{"formula": "LiYTi2O6", "sg": "R3, No. 146", "case": "+0.5% [11-20] uniaxial strain", "xc": "HSE06 hybrid DFT", "atomic volume [Å^3/atom]": 11}
{"formula": "In6AlP7", "sg": "R3m", "xc": "PET-OMAD-S (machine-learned potential)", "atomic volume [Å^3/atom]": 25}
{"formula": "YB12", "sg": "Fm-3m, No. 225", "xc": "optB86b-vdW", "atomic volume [Å^3/atom]": 8, "lab value": "volume = 8.11 Å³/atom (diffraction)"}
{"formula": "SeS", "sg": "P1, No. 1", "case": "(001) in-plane biaxial strain of +1%", "xc": "PET-MAD-S 1.6+D3(BJ) (machine-learned potential)", "remark": "doubtful: it relaxed to a cell whose proportions differ from the given one's by over 8%", "atomic volume [Å^3/atom]": 27}
{"formula": "Ta5V2", "sg": "R-3m", "xc": "PET-OMat-S (machine-learned potential)", "atomic volume [Å^3/atom]": 17}
{"formula": "UCu2P2O10", "sg": "C2/m, No. 12", "case": "(010) in-plane biaxial strain of +2%", "xc": "GGA-PBEsol", "atomic volume [Å^3/atom]": 13}
{"formula": "TiFe4Ir", "sg": "F-43m, No. 216", "xc": "r2SCAN meta-GGA", "remark": "doubtful", "atomic volume [Å^3/atom]": 13}
{"formula": "C3H3N7S3", "sg": "P-1", "xc": "PET-OMat-S+D3(BJ) (machine-learned potential)", "atomic volume [Å^3/atom]": 14}
{"formula": "Co7Ni", "sg": "Fm-3m, No. 225", "xc": "GGA-PBEsol", "atomic volume [Å^3/atom]": 10}
{"formula": "Cd3ZnS3Te", "sg": "P3m1", "xc": "PET-OMAD-S (machine-learned potential)", "atomic volume [Å^3/atom]": 25}
{"formula": "Sr2ZrO2Te2", "sg": "I4/mmm", "xc": "GGA-PBEsol", "atomic volume [Å^3/atom]": 22}
{"formula": "AgHgPS4", "sg": "I-4, No. 82", "xc": "AM05", "atomic volume [Å^3/atom]": 24}
{"formula": "Bi8Te3", "sg": "R-3m", "case": "at 8 GPa", "xc": "r2SCAN meta-GGA", "atomic volume [Å^3/atom]": 31}
{"formula": "γ-GaSe", "case": "under 1.5 GPa pressure", "xc": "PET-OMAD-S+D3(BJ) (machine-learned potential)", "atomic volume [Å^3/atom]": 22, "lab value": "GaSe (P63/mmc) at ambient pressure: volume = 24.24 Å³/atom (diffraction)"}
{"formula": "IrNi3", "sg": "C2/m, No. 12", "xc": "GGA-PBEsol", "atomic volume [Å^3/atom]": 11}
{"formula": "IrNiCu2", "sg": "C2/m, No. 12", "case": "(100) in-plane biaxial strain of +1%", "xc": "GGA-PBEsol", "atomic volume [Å^3/atom]": 12}
{"formula": "Gd2OS2", "sg": "P21/c, No. 14", "xc": "PBE+U", "atomic volume [Å^3/atom]": 20, "lab value": "volume = 19.89 Å³/atom (293 K, diffraction)"}
{"formula": "FeCoNi6", "sg": "Cmcm", "xc": "GGA-PBEsol", "atomic volume [Å^3/atom]": 11}
{"formula": "La2AgGa", "sg": "Fm-3m, No. 225", "xc": "PET-OMAD-S (machine-learned potential)", "atomic volume [Å^3/atom]": 26}
{"formula": "BaCaSeTe", "sg": "P2/m, No. 10", "case": "Pm ordering, 67% unlike pairs", "xc": "PET-OMAD-S+D3(BJ) (machine-learned potential)", "atomic volume [Å^3/atom]": 32}
{"formula": "Cs3K3H4F2", "sg": "C2", "xc": "r2SCAN+D3(BJ)-ATM+SOC", "atomic volume [Å^3/atom]": 25}
{"formula": "Zn4SiGe3O12", "sg": "Cm, No. 8", "case": "(010) in-plane biaxial strain of +2%", "xc": "PET-OMAD-S (machine-learned potential)", "atomic volume [Å^3/atom]": 14}
{"formula": "In4GaAsSb4", "sg": "Imm2", "xc": "GGA-PBEsol", "atomic volume [Å^3/atom]": 32}
{"formula": "MnPd2Zn", "sg": "Fm-3m, No. 225", "xc": "r2SCAN meta-GGA", "atomic volume [Å^3/atom]": 15}
{"formula": "TiFe4In", "sg": "F-43m, No. 216", "xc": "DFT-LDA", "remark": "doubtful", "atomic volume [Å^3/atom]": 12}
{"formula": "ZrPdAuIn", "sg": "F-43m", "case": "+2% biaxial strain in the (111) plane", "xc": "r2SCAN meta-GGA", "atomic volume [Å^3/atom]": 19}
{"formula": "Cr7Ir", "sg": "P4/mmm, No. 123", "xc": "GGA-PBEsol", "remark": "doubtful", "atomic volume [Å^3/atom]": 12}
{"formula": "Co3Cu3Al2", "sg": "Amm2", "case": "-0.75% biaxial strain in the (001) plane", "xc": "GGA-PBEsol", "atomic volume [Å^3/atom]": 11}
{"formula": "Rb2PbTe2", "sg": "Ibam, No. 72", "case": "(001) in-plane biaxial strain of -0.75%", "xc": "HSE06 hybrid DFT", "atomic volume [Å^3/atom]": 47}
{"formula": "Sc3SnP2", "sg": "P63/mmc, No. 194", "xc": "GGA-PBEsol", "atomic volume [Å^3/atom]": 20}
{"formula": "Ba3LaZn4", "sg": "P4/mmm, No. 123", "xc": "GGA-PBEsol", "atomic volume [Å^3/atom]": 30}
{"formula": "Mg5Zr3", "sg": "I4/mmm, No. 139", "xc": "HSE06 hybrid DFT", "atomic volume [Å^3/atom]": 22}